## Mg1 O2 Zn1 (No. 8), ε_biax = +2% in the (100) plane, all other strains zero
r²SCAN results
calculated band gap: 2.46 eV
expt.: Mg1 O2 Zn1 (alloy, P63mc): band gap = 4.5 eV (film)

## LuTaO4 (Pc)
SCAN results
calculated band gap: 3.99 eV

## Al2 Ga1 N4 Sc1 (No. 99), -3% [100] uniaxial strain, lateral dimensions fixed
HSE results
calculated band gap: 1.72 eV

## MoW2S9 (Cmmm)
GGA-PBEsol results
calculated band gap: 0.00 eV

## Li2TaNbO6 (R-3), +2.25% shear strain between [11-20] and [1-100]
HSE06@PBE results
remark: doubtful: the k-points may have missed a band edge, or a crossing of bands
calculated band gap: 4.71 eV

## fct CoPt
LAK results
calculated band gap: 0.00 eV
expt.: CoPt (phase not stated): band gap = 0 eV (metallic, no gap)

## Nb1 O8 Ta1 Ti2 (No. 6), +0.8% equibiaxial strain in (100)
GGA-PBEsol results
calculated band gap: 0.00 eV

## In6 O12 W1 (No. 148), -0.75% equibiaxial strain in (0001)
HSE06@PBE results
calculated band gap: 3.77 eV

## Ge2 S1 Se1 (No. 31), ε_biax = -1.5% in the (010) plane, all other strains zero
PBE0@PBE results
calculated band gap: 1.60 eV
expt.: unstrained Ge2 S1 Se1 (alloy, Pnma): band gap = 1.38 eV (polarised absorption and photoreflectance)

## BaTiO3 (Amm2), -2.4% biaxial strain in the (001) plane
GW (G0W0 from PBE) results
calculated band gap: 3.67 eV
expt.: BaTiO3 (P4mm): band gap = 3.3 eV (n-type)

## InGa2AsSb2 (P3m1), +1.5% shear strain between [0001] and [1-100]
LAK results
calculated band gap: 0.00 eV

## Cu4 F1 N1 (No. 215)
GGA-PBE results
remark: doubtful: the gap is so narrow that the bands may be crossed or inverted
calculated band gap: 0.06 eV

## Al2 Hf1 O6 Pb1 (No. 155)
AM05 results
calculated band gap: 2.34 eV

## Ga3 N1 O3 (No. 176), -2.4% equibiaxial strain in (10-10)
GGA-PBEsol results
remark: doubtful: the gap is so narrow that the bands may be crossed or inverted
calculated band gap: 0.07 eV

## Ge1 Si12 Sn1 (No. 160)
r²SCAN results
remark: doubtful: so small a gap may close between the k-points
calculated band gap: 0.03 eV

## FeNbO2Se2 (P2/m), spins ferromagnetic
r²SCAN results
calculated band gap: 0.00 eV

## Li1 Na1 O4 (No. 10)
r²SCAN results
calculated band gap: 0.00 eV

## Al2 As1 In1 Sb2 (No. 8)
GW (G0W0 from LDA) results
calculated band gap: 0.98 eV

## defect chalcopyrite cadmium gallium sulfide
rev-vdW-DF2 results
calculated band gap: 2.10 eV
expt.: band gap = 3.44 eV (298 K, direct; nature of gap disputed, absorption)

## Bi1 O6 Pb2 Ta1 (No. 25)
GGA-PBE results
calculated band gap: 1.30 eV

## F3 Na2 (No. 167)
optB88-vdW results
calculated band gap: 0.00 eV

## B5N2As3 (Imm2), at 8 GPa
GFN1-xTB (tight binding) results
calculated band gap: 1.27 eV

## ε-tantalum(III) nitride (No. 189), -0.75% equibiaxial strain in (10-10)
r2SCAN+rVV10 results
calculated band gap: 0.00 eV
expt.: unstrained TaN (ε, hexagonal, P-62m): band gap = 0 eV (a metal, no gap)

## La1 Nb1 O6 Sr1 Zn1 (No. 216)
HSE06@PBE results
calculated band gap: 5.34 eV